| Compound | Symmetry | Functional | Atomic volume [Å³ per atom] | lab value |
|---|---|---|---|---|
| Na3CoSc3O8 | #166 | r²SCAN+U | 11.9 | - |
| Hf2Sb | #139 | r2SCAN | 21.7 | - |
| Tl2BeSnF6 | P1 | r2SCAN | 17.9 | - |
| ZrSiSb | P4/nmm | r2SCAN | 20.4 | - |
| Cs2NaLiTe2 | P-4m2 | r²SCAN+rVV10 | 37.3 | - |
| Ca2CuAg3 | #69 | r2SCAN | 22.4 | - |
| SrAgSn | #44 | r2SCAN | 27.2 | - |
| MnNi5 | #38 | r2SCAN | 11.0 | - |
| YCu3Pd4O12 | Im-3 | r2SCAN | 10.5 | - |
| KEu(SO4)F | #2 | r2SCAN | 15.2 | - |
| Cs3U2O7 | #63 | r²SCAN+U | 19.2 | - |
| Y3Ni2Al6 | #229 | r2SCAN | 18.2 | - |
| TlClO3 | #160 | r2SCAN | 17.1 | - |
| Sb3As2 | #166 | r²SCAN+rVV10 | 25.0 | - |
| C6H3Br3N2 | #29 | r²SCAN+rVV10 | 14.9 | volume = 15.49 Å³/atom (173 K, diffraction) |
| Rb2Bi2S3F2 | #12 | r²SCAN+rVV10 | 24.7 | - |
| C16H16ClN3O4 | P-1 | r²SCAN+rVV10 | 9.6 | - |
| TlHoGeCl6 | #149 | r²SCAN+rVV10 | 30.3 | - |
| Na4NiU3N8 | #12 | r2SCAN | 14.0 | - |
| (NH4)2Fe(SO4)2·6H2O | #14 | r²SCAN+U+rVV10 | 8.5 | volume = 9.03 Å³/atom (diffraction) |
| Ba3Cu2Al9 | #71 | r2SCAN | 23.4 | - |
| Ag7Au3 | #12 | r2SCAN | 17.3 | - |
| Sr2ZnIn | #123 | r2SCAN | 31.7 | - |
| C14H12B2O4 | #14 | r²SCAN+rVV10 | 9.5 | - |
| Sr2AgGa2 | Amm2 | r2SCAN | 26.7 | - |
| C7H10N2O6 | #4 | r²SCAN+rVV10 | 8.7 | - |
| Ta4NbIr5 | #123 | r2SCAN | 15.8 | - |
| La4Ag | #87 | r2SCAN | 34.2 | - |
| Ca3Sn2S7 | #173 | r²SCAN+rVV10 | 25.8 | - |
| CrTiF6 | P-1 | r²SCAN+U | 12.5 | - |
| C26H40O2 | P-1 | r²SCAN+rVV10 | 7.8 | - |
| BaTiIr | #129 | r2SCAN | 30.0 | - |